Computed values

L12 Pd3Ti [No. 221], (111) biaxial strain, ε = -2% | r2SCAN | lattice constant a: 3.864 Å | density: 10.57 g/cm³ | mean distance to the nearest neighbour: 2.701 Å | shortest distance from Ti to its first shell of neighbours: 2.701 Å | longest distance from Ti to its first shell of neighbours: 2.764 Å | strain normal to the (111) plane: 1.381 %; vs experiment: unstrained Pd3Ti (Pm-3m): a = 3.82 Å (diffraction)
BiSbTe3 [No. 9] | PBEsol | lattice constant a: 11.20 Å | lattice constant b: 7.813 Å | lattice constant c: 7.755 Å | density: 7.370 g/cm³ | mean distance to the nearest neighbour: 2.938 Å | β of the conventional cell: 108.6 °
BiOF [R-3m] | HSE06 | lattice constant a: 3.983 Å | lattice constant c: 20.42 Å | density: 8.664 g/cm³ | mean distance to the nearest neighbour: 2.302 Å | shortest distance from O to its first shell of neighbours: 2.205 Å | longest distance from O to its first shell of neighbours: 2.401 Å; vs experiment: BiOF (E0_1 type, P4/nmm): density 9.1 g/cm³
BaCuSO [Pmmm], +1.5% uniaxial strain along [001] | r2SCAN | lattice constant a: 4.107 Å | lattice constant b: 4.344 Å | lattice constant c: 4.518 Å | density: 5.128 g/cm³ | mean distance to the nearest neighbour: 2.398 Å | shortest distance from S to its first shell of neighbours: 2.172 Å
Na2BeF4 [No. 121] | r2SCAN (remark: doubtful) | lattice constant a: 5.460 Å | lattice constant c: 5.623 Å | mean distance from the Na site to its 12 nearest neighbours: 2.598 Å
orthorhombic ZnGeN2, uniaxial strain ε = +2% along [001] | r2SCAN | lattice constant a: 5.433 Å | lattice constant b: 6.407 Å | lattice constant c: 5.297 Å | density: 5.980 g/cm³ | mean distance to the nearest neighbour: 1.905 Å | shortest distance from Ge to its first shell of neighbours: 1.860 Å; vs experiment: ZnGeN2 (ordered orthorhombic, wurtzite-derived, Pna21): a = 6.45, b = 5.462, c = 5.193 Å (powder X-ray diffraction, on the paper's own axes)
C6H2Cl2O4 [No. 14], (001) biaxial strain, ε = +1% | HSE06+D3 | lattice constant a: 7.705 Å | lattice constant b: 5.500 Å | lattice constant c: 10.38 Å | density: 1.942 g/cm³ | mean distance to the nearest neighbour: 1.255 Å | shortest distance from C to its first shell of neighbours: 1.225 Å; vs experiment: C6H2Cl2O4 (P21/c): a = 7.534 Å (single crystal, 100 K, single-crystal X-ray diffraction, on the paper's own axes)
W3Ta2 [No. 166], uniaxial strain ε = -3% along [0001] | r2SCAN | lattice constant a: 4.596 Å | lattice constant c: 13.51 Å | density: 18.41 g/cm³ | mean distance to the nearest neighbour: 2.691 Å | shortest distance from Ta to its first shell of neighbours: 2.700 Å | longest distance from Ta to its first shell of neighbours: 2.814 Å
Zr3HfSb2P2 [No. 156] | r2SCAN | lattice constant a: 3.836 Å | lattice constant c: 13.25 Å | density: 7.448 g/cm³ | mean distance to the nearest neighbour: 2.684 Å | shortest distance from P to its first shell of neighbours: 2.580 Å | longest distance from P to its first shell of neighbours: 2.613 Å
TiSiO4 [No. 88] | r2SCAN | lattice constant a: 4.569 Å | lattice constant c: 10.20 Å | density: 4.365 g/cm³ | mean distance to the nearest neighbour: 1.709 Å | shortest distance from Si to its first shell of neighbours: 1.653 Å | longest distance from Si to its first shell of neighbours: 1.653 Å
Nb7Ta3 [No. 12], (010) biaxial strain, ε = +1% | r2SCAN | lattice constant a: 13.77 Å | lattice constant b: 4.610 Å | lattice constant c: 5.779 Å | density: 10.92 g/cm³ | mean distance to the nearest neighbour: 2.835 Å | shortest distance from Ta to its first shell of neighbours: 2.826 Å
TaW4MoN6 [P-6m2], +3% biaxial strain in the (11-20) plane | r2SCAN | lattice constant a: 2.930 Å | lattice constant c: 17.81 Å | density: 14.09 g/cm³ | mean distance to the nearest neighbour: 2.198 Å | shortest distance from Ta to its first shell of neighbours: 2.239 Å | longest distance from Ta to its first shell of neighbours: 2.270 Å